Simulation summary

tetragonal Gd₄Ni₃Bi₈ (P4̄m2, no. 115) by r²SCAN → computed energy band gap 0.0 eV
monoclinic MgAl₂SiN₄ (Pc, no. 7) by HSE06 with spin-orbit coupling where it matters, over all directions → CBM effective mass 0.35 mₑ
monoclinic YTa₃N₆ (P2₁/m, no. 11) by r2SCAN+rVV10 → formation energy per atom -1.5 eV/atom
monoclinic tetraphosphorus pentasulfide (P₄S₅) (P2₁, no. 4) by r²SCAN → modulus of rigidity 4 GPa, elastic modulus 10 GPa
Mg6Se5S (C2/m) by an optimally tuned hybrid (PBE-based, with a spin-orbit correction) → offset of the lowest direct gap above the band gap, calculated with the optimally tuned hybrid 0.24 eV
orthorhombic SrGa₂Te₄ (Cccm, no. 66) by HSE → magnetization M 0.0 μB/atom
monoclinic Hg₂CdS₃ (110) surface (Cc, no. 9) by r2SCAN+rVV10 → γ_surf 0.5 J m⁻²
beta-lithium gallium oxide (100) surface by r²SCAN → γ_surf 1.5 J m⁻²
PrAuSb2 (P4/nmm), (112) surface by r2SCAN+rVV10 → work function 4.3 eV
tetragonal NiRuGa₂ (111) surface (P4/mmm, no. 123) by r²SCAN (remark: on (111), next to Ru) → r2SCAN E_act for H₂S_ads dissociation 0.39 eV, ETS(H₂S dissociation, r²SCAN) -0.467 eV
monoclinic SrLaNiRuO₆ (111̄) surface (Pc, no. 7) by r²SCAN (remark: may be polar) → γ_surf 1.5 J m⁻²
MgZnSi2As4 (I-4), Tl on Mg's site by the study of a defect (r2SCAN, against HSE06's band edges, with one trapped carrier's self-interaction removed) → formation energy of the defect with the Fermi level at mid-gap, under growth conditions that favour it 0.50 eV, formation energy of the defect on its preferred site (Fermi level at midgap, most favourable chemical potentials) 0.50 eV
monoclinic Sc₄ZrO (101̄) surface (C2/c, no. 15) by r2SCAN+rVV10 → γ_surf 1.7 J m⁻²
1T-HfS2 (P-3m1) by DD-RSH-CAM with spin-orbit coupling → computed DD-RSH-CAM minimum direct gap minus fundamental gap 0.92 eV
tetragonal YPd₂Ga₂ (P4/nmm, no. 129), NSP calculation by r²SCAN → D_calc 7.99 g cm⁻³, E_coh per atom 4.44 eV/atom, N(EF) 0.616 per eV per atom
monoclinic Ba₃Al₂P₄ (C2/c, no. 15) by HSE06 with spin-orbit coupling → computed energy band gap 1.8 eV
orthorhombic TlNbB₂O₆ (Pna2₁, no. 33) by r²SCAN → bulk modulus B0 38 GPa
Cu2ZnGeTe2S2 (C2) by the study of doping limits (r2SCAN, against HSE06's band edges) → n-type pinning energy below the CBM 0.63 eV, Fermi-level limit for hole doping, measured upward from the top of the valence band -0.07 eV
Pt4SeS3 (P-4m2) by DD-r2SCANH with spin-orbit coupling → DD-r2SCANH minimum direct gap minus fundamental gap 0.00 eV
BiCuP2Te6 (R-3), (0001) surface by the study of adsorption in HSE06+D4 (starting from r2SCAN+rVV10's structures) (remark: at this coverage) → ΔE_ads of H (HSE06-D4) 0.84 eV
CuAu-type InGaAs₂ by r2SCAN+rVV10 → D_calc 5.50 g cm⁻³, ΔE vs. competing phases 23 meV/atom, E_coh per atom 3.33 eV/atom
orthorhombic CuTi₆N₄ (Cmcm, no. 63) by r²SCAN → bulk modulus B0 227 GPa
orthorhombic Ag₂GeSeS₂ (Cmc2₁, no. 36) by HSE → computed direct band gap 1.48 eV
In2Ge2O7 (Fd-3m) by r2SCANh → V/N 10 Å³/atom [expt.: In2Ge2O7 (C2/m): volume 12.54 Å³/atom (diffraction)]